1. PbSnSSe [Pm], (001) plane strained biaxially by -3%, remaining dimensions unchanged: rev-vdW-DF2 m_e* 0.22 m₀
2. Zr₇NbN₈ [C2/m]: DFT (PBEsol) density 7.536 g/cm³, average nearest-neighbour interatomic distance 2.253 angstrom, a-axis length 10.13 angstrom, lattice parameter b 4.532 angstrom, lattice constant c 9.061 angstrom, β angle of the conventional unit cell 116.6 deg
3. gallium arsenide (GaAs): DFT (PBE) (remark: doubtful: it includes the strain energy of another functional's geometry) energy relative to wurtzite -12.92 meV/atom
4. GaInN2 [C2/m]: SevenNet-0 (machine-learned potential) formation energy from the elements 0.13 eV atom⁻¹
5. LaLu₂ScO₆ [P3m1]: LAK (remark: doubtful) m_h* (harmonic average over directions) 1.545 m₀
6. NaZn₃B [P6/mmm], under an applied pressure of 6 GPa: PET-MAD-S 1.6 (machine-learned potential) volume 13.7 Å^3/atom
7. ordered Si₀.₅Sn₀.₅ [Fm3̄m]: revPBE volume 23.3 Å^3/atom
8. ordered WS₁.₂₅Se₀.₇₅ [P3m1], -2% equibiaxial strain in (0001): DFT-LDA computed E_gap 0.54 eV
9. MgSc2C2 [P-6m2], +1% biaxial strain in the (0001) plane: revTPSS (remark: doubtful: the gap is so narrow that the bands may be crossed or inverted) computed E_gap 0.03 eV
10. hafnium(IV) nitride (Hf₃N₄) [Fd3̄m]: MACE-MPA-0 (machine-learned potential) volume 13.1 Å^3/atom [observed: Hf3N4 (I-43d): volume 10.75 Å³/atom (diffraction)]
11. ordered Hf₀.₇₅Ti₀.₂₅O₂ [I4̄2m]: DFT (PBE) volume 10.9 Å^3/atom
12. cubic perovskite SrCoO3 [Pm-3m], -1% biaxial strain in the (001) plane: DFT (PBE) net magnetic moment μ 0.52 μB/atom [observed: unstrained SrCoO3 (cubic perovskite, Pm-3m): saturation moment per atom 0.5 μB]